When neutral interstitial F (F_i) in CdSbO3 (space group R3) (30-atom supercell) is calculated with vdW-DF-cx, the calculated maximum gap around the Fermi energy is 0.655 eV and the calculated HOMO-LUMO gap is 0.000 eV.
We ran DFT-r2SCAN on a neutral Fe monovacancy (V_Fe) (site 1 of 2) in KFeSSe (space group P2) (32-atom supercell) and found that its calculated maximum gap around the Fermi energy is 0.362 eV and its calculated HOMO-LUMO gap is 0.289 eV.
We ran DFT-HSE06 on Bi at the Hg position (Bi_Hg) in ordered Hg0.5Zn0.5Se (space group I-42d) (sublattice concentration 1/10) and found that its calculated maximum gap around the Fermi energy is 1.193 eV and its calculated HOMO-LUMO gap is 0.000 eV.
When LaY2LuO6 (space group R3) is calculated with B3LYP, the calculated maximum gap around the Fermi energy is 6.204 eV and the calculated HOMO-LUMO gap is 6.204 eV.
We ran DFT-r2SCAN on Ba at the Cs position (Ba_Cs) in Cs2MgSnTe4 (space group I-42m) (sublattice concentration 1/8) and found that its calculated maximum gap around the Fermi energy is 1.197 eV and its calculated HOMO-LUMO gap is 0.000 eV.
We ran DD-PBE0 on ordered LiCl0.5Br0.5 (space group P-4m2) and found that its calculated maximum gap around the Fermi energy is 8.107 eV and its calculated HOMO-LUMO gap is 8.107 eV.
We ran DFT-HSE06 on AgPbAsS3 (space group P2_1/c) and found that its calculated maximum gap around the Fermi energy is 2.090 eV and its calculated HOMO-LUMO gap is 2.090 eV.
When a neutral Si monovacancy (V_Si) (site 1 of 4) in H-type lanthanum disilicate (space group P-1) (44-atom supercell) is calculated with DFT-r2SCAN, the calculated maximum gap around the Fermi energy is 3.247 eV.
When As at the P position (As_P) (site 4 of 8) in ordered In0.125Al0.875P (space group Cm) (sublattice concentration 1/24) is calculated with DFT-HSE06, the calculated maximum gap around the Fermi energy is 1.700 eV and the calculated HOMO-LUMO gap is 1.700 eV.
As measured, undoped SiO2 (α-quartz, P3121) has a band gap of 8.9 eV. We ran r²SCANh on Cu at the Si position (Cu_Si) (site 1 of 2) in silicon dioxide (SiO2) (space group C2/c) (sublattice concentration 1/12) and found that its calculated maximum gap around the Fermi energy is 4.917 eV, its calculated HOMO-LUMO gap is 1.724 eV, its net spin magnetic moment per cell is 3 μB and its maximum atom-resolved spin moment is 1.176 μB.
In the lab, BiTaO4 (P-1) shows a band gap of 2.77 eV (powder, UV-visible diffuse reflectance). When bismuth tantalate (BiTaO4) (space group P-1) is calculated with DFT-HSE06, the calculated maximum gap around the Fermi energy is 4.195 eV and the calculated HOMO-LUMO gap is 4.195 eV.
We ran HSE06+D3 on a neutral Br monovacancy (V_Br) in HgC4N2H4Br2 (space group C2/m) (26-atom supercell) and found that its calculated maximum gap around the Fermi energy is 1.368 eV, its calculated HOMO-LUMO gap is 1.013 eV, its net spin magnetic moment per cell is 1 μB and its maximum atom-resolved spin moment is 0.399 μB.